First-principles data

formula, symmetry, case, functional, remark, result, lab value
CsTlP2S6(100) slab, "Imm2, orthorhombic", slab thickness = 10.6 Å, GGA-PBEsol, -, IP 5.73 eV, -
BiSbTe3, -, "neutral Te vacancy (next to 3 Bi and 3 Sb) in a sheet, 35-atom cell", GGA-PBE, -, computed max. energy gap near EF 0.577 eV; computed ε(lowest unoccupied) − ε(highest occupied) 0.577 eV, -
Pt4GeSi3, "Pm, monoclinic", "Cu_Pt defect (site 3 of 4), substitution level 1/16", r²SCAN+rVV10, doubtful: it includes the strain energy of another functional's geometry, substitution energy E_sub 1.32 eV, -
demicheleite-(I) (BiSI), -, "(010) surface, slab thickness = 8.4 Å", r²SCAN, -, surface energy 0.26 J/m2, -
Ga3As2Sb(11-20) slab, "P3m1, trigonal", slab thickness = 8.4 Å, LAK, -, IP 5.03 eV, -
alpha-SnSe, Pnma, "sheet, 3 layers", optB86b-vdW, -, IP 4.48 eV, "SnSe (orthorhombic (GeS-type, Pnma)): ionisation energy = 4.92 eV ((100) face, XPS secondary cut-off)"
KNaTe, Pnma, "neutral K interstitial, 24-atom cell, from the pure elements", vdW-DF-cx, doubtful: it includes the strain energy of another functional's geometry, defect formation energy 1.88 eV, -
Al7P2As5, "R3m, rhombohedral", "V_Al^× defect (site 4 of 7), 56 atoms per supercell", LDA, "doubtful: the moment doesn't fit the electron count, so bands are partly filled on this k-mesh", cell spin magnetic moment 1.218 Bohr magnetons; largest single-site spin moment (m_max) 0.445 Bohr magnetons, -
Zr4GeSb7, Pm, "neutral Sb interstitial, 24-atom cell", r²SCAN, -, DOS within ~0.4 eV of EF 0.371 states/eV per atom, -
MgYGa(10-10) slab, "P-62m, hexagonal", slab thickness = 12.3 Å, LDA, -, mean nearest-neighbor separation 2.808 Å; vertical distance between the film's topmost and bottommost nuclei 11.11 Å; shortest interatomic distance d_min 2.711 Å, -
Al4P3As, R3m, "neutral Al interstitial, 48-atom cell, from the pure elements", GGA-PBEsol, -, defect formation energy 3.53 eV, -
Ti3CN2(001) slab, "I4/mmm, tetragonal", slab thickness = 12.7 Å, PET-OMAD-S (machine-learned potential), -, surface energy 1.26 J/m2, -
Zr2S2SeTe, "Pm, monoclinic", "2D form, 3 monolayers", PBE+D3(BJ), -, mean nearest-neighbor separation 2.628 Å; thickness between the outermost atoms 15.58 Å; average spacing between neighboring layers 6.125 Å, -
As2Se3, "P2_1/c, monoclinic", "2D form, 1L nanosheet", HSE06@PBE, -, E_vac − E_CBM 3.50 eV, -
FeNiB2(010) slab, "Pmn2_1, orthorhombic", slab thickness = 20.8 Å, GGA-PBE, doubtful, surface energy 2.41 J/m2, -
In3Ga3Se4Te2, "Cm, monoclinic", -, revTPSS, -, electron effective mass 0.09 mₑ, -
cubic ScN(110) slab, -, slab thickness = 16.0 Å, r²SCAN, doubtful: it includes the strain energy of another functional's geometry, surface energy 2.96 J/m2, -
scotlandite (PbSO3), -, "(010) surface, slab thickness = 5.3 Å", GGA-PBEsol, -, E_vac − E_CBM 2.93 eV, -
Pt2GeSi, "P2_1/m, monoclinic", -, GGA-PBEsol, -, shortest interatomic distance d_min 2.404 Å, -
HfGeO4(100) slab, "Cmmm, orthorhombic", slab thickness = 9.7 Å, LDA, -, IP 7.97 eV, -
NaCuSe, "P4/nmm, tetragonal", "Co_Cu defect, substitution level 1/8", GGA-PBEsol, -, substitution energy E_sub 1.24 eV, -
TaNb3C4, "Pm-3m, cubic", -, GGA-PBEsol, -, average volume per atom 11.0 A^3/atom, -
InLiO, P4/mmm, -, GGA-PBE, -, DOS within ~0.2 eV of EF 0.160 states/eV per atom, -
Ti3Pt3Ge2Si(11-20) slab, "P3m1, trigonal", slab thickness = 8.4 Å, GGA-PBE, -, IP 4.23 eV, -